Computed values

1. Si2GeSn in R3m, Al substituting for Si (next to 1 Ge and 3 Sn), 1 in 14: r2SCAN+SOC (remark: doubtful: it includes the strain energy of another functional's geometry) substitution energy 0.47 eV
2. Sc2AlN3 in I4/mmm, (110) surface, 6.6 Å film: rev-vdW-DF2 (remark: doubtful: it includes the strain energy of another functional's geometry) surface energy 1.31 J/m²
3. NiCoFe (010) in Imm2, #44, 5.3 Å film: MEAM (force field) surface energy 2.23 J/m²
4. MnP, (001)-cut slab, about 9 Å thick, with Sb for the outermost P: RPBE work function 4.65 eV
5. AgTi (110) in P4/nmm, #129, 8.0 Å film: LDA mean distance to the nearest neighbour 2.740 Å, distance between the film's outermost nuclei 5.991 Å, shortest distance between two atoms 2.689 Å
6. Cd8ZnMgSe10 in Pm, #6: PBE density 5.114 g/cm³, mean distance to the nearest neighbour 2.633 Å, lattice constant a 7.512 Å, lattice constant b 4.340 Å, lattice constant c 17.89 Å, β of the conventional cell 98.05 °
7. ordered AlAs0.75P0.25 in P-43m, #215, neutral As_i defect, 64-atom cell, from the pure elements: PET-OMat-S (machine-learned potential) formation energy 3.25 eV
8. AgKBr2 (10-10) in P-3m1, #164, 7.3 Å film: HSE06@PBE ionization energy 6.39 eV
9. AlCuRhNi (110) in Pmm2, #25, 4.3 Å film: PBE density of states within about 0.2 eV of the Fermi level 0.998 states/eV per atom
10. AlCuTe2 (11-20) in R-3m, #166, 8.0 Å film: PBE surface energy 0.02 J/m²
11. CuPt-ordered GaAs0.5Sb0.5 (11-20), 6.4 Å film: PBE mean distance to the nearest neighbour 2.539 Å, distance between the film's outermost nuclei 4.937 Å, shortest distance between two atoms 2.471 Å
12. BiSbS3 in Cm, sheet, 3 layers: r2SCAN+rVV10 (remark: doubtful) ionization energy 6.43 eV
13. Al2Mg, (0001)-cut slab, about 7 Å thick ({111} on the underlying cubic axes): PBEsol work function 4.11 eV
14. Hf3CN2 in P6322, #182, Se_N defect (site 1 of 2), 8.33% Se: PBEsol density of states within about 0.4 eV of the Fermi level 0.266 states/eV per atom
15. Si4Ge2As3P3, freestanding sheet: PBE (remark: doubtful) ionization energy 5.51 eV
16. Pb2SO in Pmc21, #26: rVV10 volume 25.1 Å³ per atom
17. Zn4SO3 in P-43m: LDA formation energy -1.42 eV per atom
18. CaBe2AsP in C2/m: PBE longitudinal speed of sound in a polycrystal 6.745 km/s, transverse speed of sound in a polycrystal 4.060 km/s, elastic Debye temperature 521.2 K
19. brucite-type H2NiO2, freestanding sheet, 4 layers: r2SCAN+rVV10 height between the outermost atoms 17.35 Å, mean spacing of the layers 4.467 Å
20. γ-LiBO2 (110), 6.0 Å film: PBEsol+D3 ionization energy 6.30 eV
21. BiNbLi2O6 (11-20) in R-3, #148, 10.4 Å film: HSE06@PBE ionization energy 8.40 eV
22. Ge5Si9 in R3m, #160, As_Ge defect (site 4 of 5), 1 in 15: PBEsol substitution energy 0.55 eV
23. MoW2N3 in P3m1, #156, Sb_Mo defect (site 2 of 2), 1 in 8: PBE (remark: doubtful) substitution energy 2.57 eV
24. PdF2 in Pa-3, (001) surface, 10.5 Å film: PBE (remark: doubtful: it includes the strain energy of another functional's geometry) surface energy -0.50 J/m²
25. Sc2GaAlO6 in R3, neutral Ga-on-Sc antisite (site 1 of 2), 40-atom cell, from the pure elements: r2SCAN (remark: doubtful: it includes the strain energy of another functional's geometry) formation energy 4.18 eV
26. GeTiO3 in R-3, #148, freestanding sheet, 2 layers: HSE06 calculated band gap 2.37 eV
27. InTeI in P21/c: PBE+D3(BJ) electron effective mass 1.07 electron masses
28. Ga2InP3 in P63mc, #186, neutral Ga_P defect (next to 4 Ga), 36-atom cell: r2SCAN+D3(BJ) (remark: doubtful) net spin moment of the cell 0.301 μB, largest spin moment on one atom 0.025 μB
29. C14 Laves phase Fe2Ti in P63/mmc, #194, Mn_Ti defect, 25% Mn: PBE (remark: doubtful) density of states within about 0.4 eV of the Fermi level 1.015 states/eV per atom, spin polarisation near the Fermi level -0.85 %, net spin moment of the cell 14.15 μB, largest spin moment on one atom 3.168 μB
30. ordered Ga0.8Al0.2As (100) in Imm2, #44, 6.0 Å film: PBE ionization energy 5.01 eV
31. Cu3PS4 in Pmn21: PET-OMat-S (machine-learned potential) volume 17.5 Å³ per atom; vs measured: volume = 17.52 Å³/atom (diffraction)
32. tetragonal CsO2, Ba_Cs defect, 1 in 8: PBE (remark: doubtful) density of states within about 0.4 eV of the Fermi level 1.186 states/eV per atom